{"formula": "MoNi3Ge2Si2", "sg": "Pm", "xc": "MACE-MPA-0 (machine-learned potential)", "frequency of the lowest Γ-point optical mode (negative values denote imaginary frequencies) [cm^-1]": 105.6}
{"formula": "Ba2ZrGeO6", "sg": "Amm2", "case": "with the lattice vectors of Pb2ZrGeO6", "xc": "DFT (LDA)", "CBM effective mass [m_0]": 0.40}
{"formula": "KNaMg2As2", "sg": "P4mm", "xc": "GW (G0W0 from LDA)", "calculated bandgap [eV]": 1.53}
{"formula": "MnFePtNi", "sg": "Pmmm", "case": "uniaxial strain ε = +0.8% along [100]", "xc": "SevenNet-l3i5 (machine-learned potential)", "volume per atom [Å³/atom]": 12.7}
{"formula": "FePtNi2", "sg": "Pmma", "case": "under biaxial strain of +3% in the (100) plane, other dimensions fixed", "xc": "EAM (force field)", "E_strained − E_unstrained [meV atom⁻¹]": 23.94, "direction-averaged in-plane stress σip (positive for tension) [GPa]": 10.10}
{"formula": "LaNi2Ge2", "sg": "I4/mmm", "xc": "DFT-PBE", "enthalpy of formation [eV per atom]": -0.69}
{"formula": "CuO", "case": "sheet", "xc": "MS2", "DOS near EF (about ±0.4 eV) [states/eV per atom]": 0.421}
{"formula": "CsCl-type CoFe", "case": "external pressure of 3 GPa", "xc": "DFT (LDA)", "remark": "without LO-TO splitting", "highest optical phonon frequency at Γ [cm^-1]": 242}
{"formula": "CrO3", "sg": "Ama2", "case": "-3.6% biaxial strain in the (001) plane, other dimensions held", "xc": "PET-OMat-S+D3(BJ) (machine-learned potential)", "E_strained − E_unstrained [meV atom⁻¹]": 8.558, "direction-averaged in-plane stress σip (positive for tension) [GPa]": -2.826}
{"formula": "ScNbO4", "sg": "Cmmm", "xc": "DFT-PBE", "CBM effective mass [m_0]": 0.87}
{"formula": "L12 PtCu3", "case": "external pressure of 5 GPa", "xc": "revPBE", "volume per atom [Å³/atom]": 12.8}
{"formula": "CdZn3O4", "sg": "P-43m", "xc": "LDA (VWN)", "remark": "doubtful: the gap is so narrow that the bands may be inverted", "directionally averaged hole effective mass (harmonic mean) [m_0]": 0.187}
{"formula": "beta-Si3N4", "case": "initial space group P63/m", "experimental value": "electronic permittivity = 4", "xc": "PBE+D3(BJ)", "mean electronic dielectric constant ε∞": 4.251}
{"formula": "La3FeAl2O9", "sg": "P4/mmm", "case": "at 12 GPa", "xc": "DFT (LDA)", "DOS near EF (about ±0.4 eV) [states/eV per atom]": 0.174, "electron spin polarization in an energy window around EF [%]": -59.15}
{"formula": "MoReS3Te", "sg": "P3m1", "xc": "DFT-PBE", "remark": "doubtful: it includes the strain energy of another functional's geometry", "enthalpy of formation [eV per atom]": -0.38}
{"formula": "SnS2", "sg": "I-42d", "experimental value": "SnS2 (P-3m1): formation enthalpy = -167 kJ/mol, or -0.577 eV/atom (298 K)", "xc": "DFT-PBEsol", "enthalpy of formation [eV per atom]": -0.33}